First-principles data

formula; space group; system; measured; method; volume per atom [Å³ per atom]
AlV3Zr2; R-3m; -; -; SevenNet-0 (machine-learned potential); 17.1
Y2InScN4; Cm; -; -; r2SCAN meta-GGA; 13.4
Sc2GeTe; R3m; -; -; GGA-PBEsol; 22.7
PbTiO3; Imma; -; PbTiO3 (P4mm): volume 12.63 Å³/atom (diffraction); BEEF-vdW; 12.6
TiSe2; Pbcn; biaxially strained by -2.4% in the (001) plane; unstrained TiSe2 (P-3m1): volume 21.60 Å³/atom (diffraction); r2SCAN meta-GGA; 21.3
Ru7Rh; Cmm2; -; -; TM; 13.5
Sn8RuMn3; P422; -; -; r2SCAN meta-GGA; 20.5
PtIrPr; Imma; -3% [100] uniaxial strain; -; r2SCAN meta-GGA; 18.7
MnTe2; P-3m1; -; MnTe2 (Pa-3): volume 27.89 Å³/atom (diffraction); rVV10; 26.8
MoP2; Cmc21; -; -; r2SCAN meta-GGA; 14.8
ZnZrSc4; P4/mmm; -; -; BEEF-vdW; 22.5
AuBa2; P-3m1; -; -; r²SCAN+SOC; 50.5
Zn2Mg5O7; I4/mmm; at 10 GPa; -; PET-MAD-S 1.6+D3(BJ) (machine-learned potential); 8.8
C49 ZrSi2; -; at 12 GPa; ZrSi2 (Cmcm) at ambient pressure: volume 16.79 Å³/atom (diffraction); r2SCAN meta-GGA; 15.5
NiB; Cmcm; -; volume 8.02 Å³/atom (diffraction); DFT-LDA; 7.6
In4PSb3; R3m; -1.5% biaxial strain in the (0001) plane; -; r2SCAN meta-GGA; 32.1
Sc4Ga2CN; P-3m1; -; -; PET-MAD-S 1.6 (machine-learned potential); 16.4
ordered W0.75Mo0.25; P4/mmm; -; -; GGA-PBEsol; 15.6
Mo6Ta2Nb; P-31m; -; -; HSE06 hybrid DFT; 16.1
AlGa2LuO6; R-3; -; -; HSE06 hybrid DFT; 10.8
PtNiF6; R-3; -; volume 12.00 Å³/atom (diffraction); HSE06 hybrid DFT; 12.6
SrO2; Immm; at 10 GPa; SrO2 (I4/mmm) at ambient pressure: volume 13.76 Å³/atom (diffraction); optB88-vdW; 14.0
Si7C; P-4m2; biaxially strained by -0.5% in the (001) plane; -; MS1; 17.3
Ca2SSe; R-3m; -; -; DFT-LDA; 22.9